With r²SCAN, we obtain for B on the C site (site 2 of 3) in Mo6C5 in No. 12 (1 in 15) a D(E) averaged from about 0.4 eV below to about 0.4 eV above EF of 0.550 states/eV per atom.

Calculations on C40 niobium disilicide(0001) surface (6.6 Å film) with GGA-PBE yield an average nearest-neighbour interatomic distance of 2.591 Å, a slab thickness d between the centres of the outermost atoms of 4.475 Å and a shortest interatomic distance of 2.567 Å.

Measurements on the (110) surface of InP (F-43m) find a surface energy of 0.86 J/m² (single crystal, (110) face, indentation bend fracture). Calculations on ZB indium monophosphide(110) surface (12.5 Å film) with vdW-DF2 (remark: doubtful: it includes the strain energy of another functional's geometry) yield a surface formation energy of 0.61 J m-2.

As measured, CrN (Fm-3m) has a formation enthalpy of -123.01 kJ/mol (298 K). Calculations on chromium(III) nitride in No. 187 with GGA-PBEsol yield an E_f of -0.76 eV per atom.

Calculations on HfSiC2(10-10) surface in No. 186 (8.8 Å film) with PET-OMat-S+D3(BJ) (machine-learned potential) yield a surface formation energy of 1.76 J m-2.

Measurements on CdTe (cubic, F-43m) find an electron affinity of 4.28 eV. With GGA-PBE, we obtain for the (10-10) surface of wurtzite CdTe in P63mc (8.1 Å film) an E_vac − E_CBM of 3.97 eV.

Calculations on a neutral missing Se atom (3-fold site) in BiSbSeTe2 in No. 1 (30-atom cell, from the pure elements) with PBE+D3(BJ) yield a formation enthalpy of 1.76 eV.

With GGA-PBEsol, we obtain for Fe3Co3NiPd2 in P31m a volume of 11.8 Å³/atom.

Calculations on a neutral H interstitial defect in Cd2STe in No. 160 (28-atom cell, from the pure elements) with SevenNet-l3i5 (machine-learned potential) yield a formation enthalpy of 0.53 eV.

Measurements on TaS2 (P63/mmc) find a work function of 5.6 eV. With PBE+D3(BJ), we obtain for a sheet of 2H-TaS2 in P63/mmc (5 layers) an E_vac − EF of 5.95 eV.

Calculations on Ta3Hf2C5 in No. 8 with GGA-PBEsol yield an average distance from Hf to its 6 nearest neighbors of 2.338 Å.

Calculations on the (100) surface of ScTaB2 in Pmn21 (4.7 Å film) with GGA-PBE yield an E_vac − EF of 3.26 eV.

With GGA-PBEsol, we obtain for SrCo2As2(101) surface in No. 139 (3.7 Å film) a surface formation energy of 1.13 J m-2.

Calculations on V2MoRu in No. 225 with r²SCAN yield a volume of 13.8 Å³/atom.

Calculations on Zn substituting for Al (next to 6 Al and 6 Mg) in Mg3Al4 in C2/m (3.12% Zn) with GGA-PBEsol (remark: doubtful: the cells may differ in a second way, such as a distortion that only some of them made, so their differences needn't come from the stated change) yield a D(E) averaged from about 0.4 eV below to about 0.4 eV above EF of 0.403 states/eV per atom.

Calculations on MnFeNi in No. 47 with GGA-PBEsol (remark: doubtful) yield a lattice constant a of 2.440 Å, a b-axis lattice constant of 3.502 Å, a c of 7.337 Å, a theoretical density of 8.978 g/cm^3, an average nearest-neighbour interatomic distance of 2.410 Å and a shortest interatomic distance of 2.355 Å.

With GGA-PBEsol, we obtain for bismuth selenide chloride(001) surface in No. 62 (7.5 Å film) an E_vac − E_CBM of 4.20 eV.

With GGA-PBEsol, we obtain for K substituting for Sr in Sr2HfRuO6 in I4/m (1 in 6) (remark: doubtful) a substitution energy of 2.75 eV.

In the lab, Ni3Fe (Pm-3m) shows an ordered moment of 2.75 μB (for Fe, neutron diffraction). With GGA-PBEsol, we obtain for awaruite (Ni3Fe) a D(E) averaged from about 0.2 eV below to about 0.2 eV above EF of 0.749 states/eV per atom, a degree of spin polarisation around EF of -59.21 % and a largest atomic spin magnetic moment of 2.899 μB.

With r2SCAN+D3(BJ), we obtain for Si on the Ga site in In3GaSe3S in No. 156 (1 in 4) (remark: doubtful: the moment doesn't fit the electron count, so bands are partly filled on this k-mesh) a computed largest gap near EF of 0.531 eV and a computed HOMO-LUMO energy gap ΔEHL of 0.000 eV.

With GGA-PBEsol, we obtain for IrPtSi2(100) surface in No. 31 (3.5 Å film) an average nearest-neighbour interatomic distance of 2.370 Å, a slab thickness d between the centres of the outermost atoms of 2.453 Å and a shortest interatomic distance of 2.370 Å.

With r2SCAN+D3(BJ), we obtain for a neutral F interstitial defect in Ga3AsN2 in No. 36 (36-atom cell, from the pure elements) (remark: doubtful: it includes the strain energy of another functional's geometry) a formation enthalpy of -1.06 eV.

With GGA-PBE, we obtain for Al2In2PAs2Sb in No. 25 (remark: doubtful) a hole effective mass mh* harmonically averaged over directions of 0.350 mₑ.

Calculations on the (110) surface of Co2FeSi in Fm-3m (6.0 Å film) with MACE-MPA-0 (machine-learned potential) yield a surface formation energy of 2.03 J m-2.